Calculated properties

With r2SCAN+rVV10, we obtain for Co3Ag3Sb4 in P21/m a cell volume per atom of 18.0 Å3/atom.
With r2SCAN, we obtain for BaTi₃N₄ in P4/nmm a formation enthalpy of -1.59 eV atom⁻¹.
Calculations on VPt2Sb3 in P21/m with r2SCAN+rVV10 yield a cell volume per atom of 21.0 Å3/atom.
With r2SCAN+rVV10, we obtain for K₄Cr₄Te₇Se in R3m a shear modulus μ of 25 GPa and a Young's modulus of 62 GPa.
Calculations on Mg₂Fe₂Re₂O₉ in P3̄c1 with r2SCAN yield a B_0 of 189 GPa.
Calculations on In₄SbAs₃ in P4̄3m with r2SCAN+rVV10 yield a formation enthalpy of -0.30 eV atom⁻¹.
With r2SCAN, we obtain for Pb₂ReO₄ in Pbam a cell volume per atom of 16.1 Å3/atom.
With r2SCAN, we obtain for BaBiCuF₇ in C2/m a cell volume per atom of 14.2 Å3/atom.
Calculations on CsMn₂SbBr₂ in P6₃/mmc with r2SCAN yield a magnetization M of 0.00 μ_B/atom.
Calculations on the (20-23) surface of ScZrFe3Ge in P63mc with r2SCAN yield a γ_surf of 2.07 J/m2.
Calculations on CaS in P63/mmc with r2SCAN yield a cell volume per atom of 23.3 Å3/atom. Measurements on CaS (Fm-3m) find a volume of 23.03 Å³/atom (diffraction).
Calculations on HoCoFeCl₇ in C2 with r2SCAN+U+rVV10 (remark: 4f moments left out; the magnetic order is undecided) yield a max. atomic moment of 3.60 μ_B, a μ_0M_s of 0.00 T and an E(lowest non-FM order) − E(FM) of -1 meV per magnetic atom.
With r2SCAN+rVV10, we obtain for NiAlAsSe in R3̄m a cell volume per atom of 18.7 Å3/atom.
With HSE06, we obtain for Ca2Tc3O8 in C2/m a formation enthalpy of -2.12 eV atom⁻¹.
With r2SCAN, we obtain for cubic double perovskite Ba₂ZnUO₆(111) surface (alternate slab termination) (remark: may be polar) a γ_surf of 1.38 J/m2.
With r2SCAN+rVV10, we obtain for MgCr2As2 in P42/nmc a B_0 of 59 GPa.